Calculated properties

According to SevenNet-l3i5+D3(BJ) (machine-learned potential), Sn3S2Se4 in #156 (uniaxial [0001] strain of +1%, laterally clamped) has a strain energy per atom of 0.186 meV per atom and a σ (uniaxial, tension positive) of 0.232 GPa.

According to LDA, Rb2PoBr6 in I4/m has an average electron effective mass of 0.51 m₀.

At the OFR2 level, Mg5ZnO6 in #155 (under biaxial strain of -0.5% in the (0001) plane) shows a strain energy per atom of 0.514 meV per atom and a direction-averaged in-plane stress σip (positive for tension) of -1.370 GPa.

According to PBEsol, Ba2LaNbO6 in #148 (under biaxial strain of +0.8% in the (0001) plane) has a volume of 16.0 Å^3/atom. Experiment gives unstrained Ba2LaNbO6 (C2/m) a volume of 15.61 Å³/atom (300 K, diffraction).

At the MACE-MPA-0 (machine-learned potential) level, KAgZn3O4 in #8 (under biaxial strain of +1.6% in the (010) plane) shows a strain energy per atom of 2.987 meV per atom and a direction-averaged in-plane stress σip (positive for tension) of 2.057 GPa.

According to LAK, FeAlGe in #129 has a D(E) averaged from about 0.2 eV below to about 0.2 eV above EF of 0.488 states/eV per atom.

According to HSE12s, Sc6In3PN2 in #12 has a volume of 18.6 Å^3/atom.

According to HISS, Lu2Pt2Al in Immm has a theoretical Eg of 0.00 eV.

At the r2SCAN level, MgBiO3 in R-3 (+2% biaxial strain in the (10-10) plane) (remark: without LO-TO splitting) shows a highest phonon wavenumber at q = 0 (without LO–TO splitting) of 555 1/cm.

According to r2SCAN, ordered Zr4Zn0.5Cd0.5Ga in #89 has a density of 6.966 g/cm^3, an average nearest-neighbour interatomic distance of 2.796 angstrom, a cell parameter a of 6.896 angstrom, a unit-cell parameter c of 5.248 angstrom, an average nearest-neighbor distance around Zn (CN = 2) of 2.624 angstrom and an average nearest-neighbor distance around Cd (CN = 2) of 2.624 angstrom.

According to LDA, GaZn5 in #187 (remark: doubtful: it includes the strain energy of another functional's geometry) has a heat of formation of 0.06 eV atom⁻¹.

At the PBEsol level, CuZn2AlSe4 in #121 shows an orientationally averaged effective hole mass (harmonic average) of 0.286 m₀, a polycrystalline shear modulus in the Voigt-Reuss-Hill approximation of 29.31 GPa, an E_Hill of 77.01 GPa, a second-order elastic constant C11 of 93.26 GPa and a second-order elastic constant C12 of 56.00 GPa.